Q: What does WC give for a freestanding sheet of tungsten diselenide?
A: The theoretical minimum direct band gap is 1.547 eV.

Task: estimate the GW (G0W0@PBE) result for zirconium dioxide (P42/nmc, tetragonal) (+1% isotropic strain within the (001) plane).
Answer: theoretical minimum direct band gap 5.399 eV
In the lab, ZrO2 (tetragonal, P42/nmc) shows a smallest direct gap of 5.87 eV (film, nanostructure, 5 nm layers in Al2O3 nanolaminate, Al2O3 absorption subtracted, optical transmission and reflection).

Q: What does PBE+SOC give for CdZnTe2 (P3m1, trigonal)?
A: The theoretical minimum direct band gap is 0.557 eV.

Task: estimate the DFT-HSE06 result for marcasite iron(II) disulfide (+1% isotropic strain within the (001) plane).
Answer: theoretical minimum direct band gap 2.720 eV

Q: What does DFT-PBEsol give for Ga4AlP2As3 (R3m, rhombohedral)?
A: The theoretical minimum direct band gap is 0.873 eV.

Task: estimate the DFT (LDA) result for Al3GaO6 (R-3).
Answer: theoretical minimum direct band gap 4.903 eV
Experiment gives Al3GaO6 (alloy, R-3c) a band gap of 7.88 eV (film, XPS energy-loss onset).

Task: estimate the HSE06@PBE result for CuAu-ordered Ga2PAs (P-4m2).
Answer: theoretical minimum direct band gap 2.053 eV
In the lab, GaP0.5As0.5 (alloy, F-43m) shows a smallest direct gap of 2.04 eV (polycrystal, 1e+17 carriers per cm³, 300 K, electroreflectance).

Task: estimate the r2SCAN+rVV10 result for SnGeSbGaSe5 (P3m1, trigonal) (remark: doubtful: the gap is so narrow that the bands may be crossed or inverted).
Answer: theoretical minimum direct band gap 0.488 eV

Task: estimate the HSE06@PBE result for a sheet of In2Ga4Se3S3 (+3% uniaxial strain along a shortest lattice vector).
Answer: theoretical minimum direct band gap 2.689 eV

Q: What does HSE06@PBE give for Al6PAs3Sb2 (P3m1, trigonal) (-0.8% isotropic strain within the (10-10) plane)?
A: The theoretical minimum direct band gap is 0.972 eV.

Q: What does PBE0 give for ruthenium diselenide (Pnnm, orthorhombic) ([010] axis strained uniaxially by -1.6%)?
A: The theoretical minimum direct band gap is 2.634 eV.

Task: estimate the HSE06@PBE result for Ge3Si3N8 (R-3m, rhombohedral) ([0001] axis strained uniaxially by -2.4%).
Answer: theoretical minimum direct band gap 3.962 eV

Q: What does LAK give for HgCd2S2Se (P3m1, trigonal) ((0001) plane strained biaxially by -2.4%, remaining dimensions unchanged)?
A: The theoretical minimum direct band gap is 0.784 eV.

Task: estimate the PBE0 result for BaPbSn2O6 (Amm2, orthorhombic).
Answer: theoretical minimum direct band gap 3.321 eV

Task: estimate the HSE06@PBE result for Zr3Ge3N8 (R3, rhombohedral).
Answer: theoretical minimum direct band gap 2.370 eV

Q: What does DFT-PBE give for O3-NaScO2 (R-3m) (+4.5% biaxial strain in the (0001) plane, other dimensions held)?
A: The theoretical minimum direct band gap is 4.274 eV.

Task: estimate the DFT-HSE06 result for ScAl3N4 (P3m1, trigonal).
Answer: theoretical minimum direct band gap 4.305 eV

Q: What does GW (G0W0@LDA) give for scandium niobate (P-4m2, tetragonal)?
A: The theoretical minimum direct band gap is 3.362 eV.
Experimentally, ScNbO4 (monoclinic wolframite-type, P2/c) has a band gap of 4.8 eV (powder, UV-vis diffuse reflectance).

Task: estimate the AM05 result for SrHF (F-43m) (-1.5% biaxial strain in the (001) plane).
Answer: theoretical minimum direct band gap 4.628 eV

Task: estimate the r2SCAN+D3(BJ) result for Sn4S7Se (P3m1, trigonal).
Answer: theoretical minimum direct band gap 1.486 eV

Q: What does DFT-PBEsol give for a freestanding sheet of ZnCdCl4?
A: The theoretical minimum direct band gap is 4.118 eV.

Task: estimate the DFT (LDA) result for zinc-blende silver(I) bromide.
Answer: theoretical minimum direct band gap 0.891 eV
Experiment gives AgBr (phase not stated) a smallest direct gap of 4.44 eV (4.2 K, exciton peak plus binding energy, optical absorption).

Q: What does DFT-HSE06 give for Cu2InAlO4 (P-3m1, trigonal) (+1.5% isotropic strain within the (10-10) plane)?
A: The theoretical minimum direct band gap is 3.237 eV.

Task: estimate the HSE06@PBE result for Sn3PO4F3 (R3, rhombohedral) (-0.5% isotropic strain within the (0001) plane).
Answer: theoretical minimum direct band gap 4.998 eV
Experiment gives unstrained Sn3PO4F3 (R3) a band gap of 4.31 eV (powder, 295 K, diffuse reflectance).

Task: estimate the PBE+D3(BJ) result for SnSiO4 (P63, hexagonal).
Answer: theoretical minimum direct band gap 3.082 eV

Q: What does DFT-PBEsol give for double perovskite cesium sodium indium chloride?
A: The theoretical minimum direct band gap is 2.855 eV.
Measurements on it find an optical gap of 4.9 eV (powder, UV-vis absorption).

Q: What does GLLB-SC give for Ga3PAs2 (Cm, monoclinic) (uniaxial strain ∥ [010]: +2%, transverse dimensions constant)?
A: The theoretical minimum direct band gap is 0.927 eV.

Q: What does HSE06@PBE give for BeLa2Sb2Te (P-6m2, hexagonal) (at 6 GPa)?
A: The theoretical minimum direct band gap is 1.178 eV.

Q: What does DFT (LDA) give for magnesium sulphide (F-43m, cubic)?
A: The theoretical minimum direct band gap is 3.368 eV.

Task: estimate the DFT-PBEsol result for CdZnSc4O8 (F-43m).
Answer: theoretical minimum direct band gap 2.983 eV

Q: What does B3PW91 give for Sn2S3Te (C2)?
A: The theoretical minimum direct band gap is 2.764 eV.

Task: estimate the DFT-HSE06 result for NaFeSn2O6 (C2/c, monoclinic) (AFM stacking of FM (001) layers).
Answer: theoretical minimum direct band gap 3.512 eV and largest local spin magnetic moment μ_spin 4.210 μ_B